DFT results

* Sr2ZnBi2 [Pmmn, no. 59]: r2SCAN+rVV10 cell volume per atom 33 A^3/atom
* NbTc [Pm-3m, no. 221]: r²SCAN cell volume per atom 16 A^3/atom
* LuPtSi [Pnma]: PBE cell volume per atom 18 A^3/atom
* Np2ScIr3 [P63/mmc, no. 194]: r²SCAN cell volume per atom 19 A^3/atom
* SrAuP [P63/mmc]: HSE06 cell volume per atom 23 A^3/atom
* Mn4Co2GaGe [C2, no. 5]: r²SCAN cell volume per atom 13 A^3/atom
* indium manganite [Pnma, no. 62]: r2SCAN+rVV10 cell volume per atom 11 A^3/atom
* KSc2InSe4 [P63/mmc, no. 194]: r2SCAN+rVV10 cell volume per atom 25 A^3/atom
* Ni3GaSb [P-6m2, no. 187]: r²SCAN cell volume per atom 14 A^3/atom
* NaPd2P [R-3m, no. 166]: r²SCAN cell volume per atom 19 A^3/atom
* Rb2MgF6 [P2/m]: PBE0 cell volume per atom 19 A^3/atom
* anhydrous magnesium sulfate [I-4, no. 82]: r²SCAN cell volume per atom 17 A^3/atom [lab value: MgSO4 (Pnma): volume = 11.35 Å³/atom (diffraction)]